Compound  Symmetry  experiment  Method  Remark  Result
tetragonal Y2CO  I41/amd  -  r²SCAN  -  V/N 15.2 Å^3/atom
tetragonal Al2Pt2Sr  I4/mmm  -  r²SCAN  -  net spin moment 0.00 μB per atom
orthorhombic TiLi2TeO6  Pnn2  band gap = 3.67 eV  HSE  -  computed energy gap 4.23 eV
rhombohedral Ni6Co6PuB6  R-3m  -  PBEsol, quasi-harmonic to first order  -  αL (directional mean, 300 K, PBEsol) 7.6 ppm/°C; PBEsol mean coefficient of linear thermal expansion (CLTE) between 300 and 1000 K 9.0 ppm/°C; thermodynamic Gruneisen parameter γth from PBEsol at room temperature 1.46; isochoric thermal pressure coefficient at room temperature calculated with the PBEsol functional 5.26 MPa/K
Zr3Nb2Si3C  P63/mcm  -  a learned potential, quasi-harmonic to first order, on a structure that the potential relaxed and DFT didn't  -  αc (300 K, MLIP) 8.6 ppm/°C
Li2NiRu3Si2  R3m  -  r²SCAN  the magnetic order is undecided  net spin moment 0.09 μB per atom
hexagonal Rh3SrB2  P6/mmm  -  r²SCAN  -  net spin moment 0.00 μB per atom
hexagonal IrMgB  P6222  -  r²SCAN  -  formation energy -0.36 eV/atom
trigonal Y2CBr2  P-3m1  -  perturbation theory (r2SCAN)  -  optical dielectric constant (AMSET input) 6.7
cubic AlZnPt  F-43m  -  r2SCAN, from the optical spectrum  -  Drude plasma frequency 8.18 eV
tetragonal TlPd5As  P4/mmm  -  GGA-PBEsol  -  line resistivity at 8 nm linewidth and 300 K (square cross-section) 38.4 uOhm cm
monoclinic Y3ONSe2  C2/m  -  r²SCAN  -  maximum directional lattice thermal conductivity at room temperature from the Boltzmann transport equation with r2SCAN 6.57 W/(m·K); Λ50 at room temperature (phonon BTE, r2SCAN) 25.4 nm; Tr(κL)/3 of the isotopically pure material at room temperature (BTE, r2SCAN functional) 4.72 W/(m·K); relative weight of four-phonon processes in the scattering of heat-conducting phonons at room temperature (r2SCAN Boltzmann transport) 11 %
CoAsO4  Cmmm  -  r²SCAN  -  formation energy -1.26 eV/atom
tetragonal Bi3Ba2Li  I4mm  -  GGA-PBE  -  net spin moment 0.00 μB per atom
orthorhombic VTa2SiC  Cmcm  -  r2SCAN, for the best-conducting or the mean polarisation  -  energy ħω_pl of the lowest plasma resonance (highest-conductivity or mean polarisation) 21.91 eV
hexagonal SnNb4B2S  P-6m2  -  PBEsol, fully quasi-harmonic  -  average linear CTE at room temperature from full quasi-harmonic PBEsol calculations 6.6 ppm/°C